PBE+D3(BJ) predicts that a sheet of BiSbSeTe2 in P2/m (1 layer) has a ΔHf of -0.16 eV per atom. revPBE predicts that copper in Fm-3m, cubic has an electronic DOS in a window of about ±0.2 eV centered on the Fermi energy of 0.298 states/eV per atom and an average electron speed at the Fermi level of 11.19 10⁵ m/s. PBEsol gives LaScTa2O8 in C222, orthorhombic a ΔHf of -3.19 eV per atom. PBE predicts that As substituting for S in ZnCr2S4 in I41/amd (1 in 16) (remark: doubtful: the moment doesn't fit the electron count, so bands are partly filled on this k-mesh) has a total spin moment per cell of 22.89 μB and a maximum site-projected spin moment of 2.693 μB. PBEsol gives the (110) facet of Al3Sb2P in Cmc21, orthorhombic (12.5-Å-thick slab) a ⟨dNN⟩ of 2.445 Å, a z_max − z_min of the slab's atomic positions of 10.96 Å and a minimum distance between any two atoms of 2.308 Å. PET-OMat-S+D3(BJ) (machine-learned potential) predicts that antimony(III) bromide in C2/m, monoclinic has an average volume per atom of 33.9 Å³ per atom. In experiments on SbBr3 (P212121), the volume is 34.39 Å³/atom (diffraction). PBEsol predicts that Na2Se2S in Cmc21, orthorhombic has an average volume per atom of 23.0 Å³ per atom. PET-MAD-S 1.6 (machine-learned potential) predicts that the (10-10) facet of molybdenum monophosphide in P63/mmc, hexagonal (5.5-Å-thick slab) has a surface energy per unit area of 1.59 J/m2. optB88-vdW predicts that a (11-20) film of BeSiP2 (slab thickness of about 11 Å, surface indexed in the ordered cell) has an electron affinity (EA) of 5.25 eV. PBE predicts that the (001) facet of beta-tungsten monoboride in Cmcm, orthorhombic (9.3-Å-thick slab) has an electron work function of 4.51 eV. r²SCAN+D3(BJ)+SOC predicts that the Zn_As^{0} defect (next to 1 Na, 2 Sc and 4 Zn) in NaScZn4As4 in P-1, triclinic (30-atom supercell, referenced to the pure elements) (remark: doubtful: it includes the strain energy of another functional's geometry) has an energy of formation of 2.58 eV. r2SCAN predicts that the Ge_Al defect (site 1 of 2) in zinc aluminum sulfide in I-4, tetragonal (Ge doping level: 10%) has a unit-cell parameter a of 5.327 Å, a lattice constant c of 10.38 Å, a mean distance between the dopant and its 4 nearest neighbours of 2.407 Å and a change in cell volume per atom of 1.083 %. PBEsol gives the (10-10) facet of AgAl in R-3m, rhombohedral (4.2-Å-thick slab) an electron work function of 4.48 eV. PBEsol gives the (11-20) facet of ordered PbS0.5Se0.5 in R-3m, rhombohedral (8.6-Å-thick slab) an electron affinity (EA) of 3.53 eV. SevenNet-l3i5 (machine-learned potential) gives TiMoP2 in Imm2, orthorhombic a B0 of 165 GPa. PBE predicts that the (0001) surface of hcp Pb in P63/mmc (11.7 Å film) has an electronic DOS in a window of about ±0.2 eV centered on the Fermi energy of 0.604 states/eV per atom. PBEsol predicts that the Si_Sc defect in a sheet of ScTeCl (in-plane strain εxx = εyy = +1%, 25% Si) has a vertical height h between the lowest and highest atoms of 3.155 Å, a mean distance between the dopant and its 6 nearest neighbours of 2.906 Å and a change in the in-plane area per atom of 0.000 %. PBE predicts that a (11-20) film of metallic silver (around 7 angstroms thick, outermost silver swapped out for copper) has an electron work function of 4.42 eV. PET-OMat-S (machine-learned potential) predicts that the (001) facet of Co2Si-type dinickel germanide (7.3-Å-thick slab) has a surface energy per unit area of 1.61 J/m2. PBEsol predicts that the Vac_C^{0} defect in Ti2HfCN2 in Imm2, orthorhombic (30-atom supercell, referenced to the pure elements) has an energy of formation of 1.29 eV. PW91 gives the Sr_La defect in CeLaFe2Si2 in P4mm, tetragonal (on 1 of 4 sublattice sites) (remark: doubtful: it includes the strain energy of another functional's geometry) an energy of substitution of 0.98 eV. LDA gives CaMgF4 in P4/mmm (remark: doubtful: it includes the strain energy of another functional's geometry) an E_mix (ref. CaF2 and MgF2, both Fm-3m) of 44.80 meV atom⁻¹. r2SCAN predicts that the (100) facet of lithium gallium disulfide in Pmn21, orthorhombic (17.1-Å-thick slab) (remark: doubtful: it includes the strain energy of another functional's geometry) has a surface energy per unit area of 0.40 J/m2. PBEsol predicts that Zn substituting for Al (site 3 of 3) in Al3GaO6 in R3 (1 in 12) has a unit-cell parameter a of 4.853 Å, a lattice constant c of 13.19 Å, a mean distance between the dopant and its 6 nearest neighbours of 2.047 Å and a change in cell volume per atom of 1.342 %. TPSS gives LaBiAl2O6 in P4/mmm, tetragonal (remark: doubtful: it includes the strain energy of another functional's geometry) an E_mix (ref. LaAlO3 and BiAlO3, both Pm-3m) of -2.985 meV atom⁻¹. PBEsol gives ZnCdSeS in Pm, monoclinic an E_mix (ref. Zn2SeS and Cd2SeS, both Pmn21) of 8.829 meV atom⁻¹. PBE predicts that the Vac_Cd^{0} defect (6-fold site) in Cd2Mn3O8 in P63mc, hexagonal (26-atom host supercell) has a total spin moment per cell of 16 μB and a maximum site-projected spin moment of 2.582 μB. PBE gives the Vac_Cr^{0} defect in zinc chromite in Fd-3m, cubic (28-atom host supercell) (remark: not the ground state) a total spin moment per cell of 18 μB and a maximum site-projected spin moment of 3.015 μB. PBEsol predicts that InGaAsSb in Cm, monoclinic has a unit-cell parameter a of 15.99 Å, a cell length b of 4.295 Å, a lattice constant c of 7.461 Å, a density of 5.575 g/cm³, a ⟨dNN⟩ of 2.561 Å and a β (conventional cell) of 117.5 °. PBEsol gives Cd substituting for In in MgIn2TiN4 in P-6m2 (1 in 8) (remark: doubtful) a total spin moment per cell of 0.182 μB and a maximum site-projected spin moment of 0.064 μB. PBEsol predicts that the (001) facet of ReCoSi2 in P21, monoclinic (14.0-Å-thick slab) has a ⟨dNN⟩ of 2.334 Å, a z_max − z_min of the slab's atomic positions of 12.45 Å and a minimum distance between any two atoms of 2.240 Å. PET-MAD-S 1.6 (machine-learned potential) gives the Ir_P^{0} defect in BaIr2P2 in I4/mmm, tetragonal (25-atom supercell, referenced to the pure elements) an energy of formation of 1.83 eV.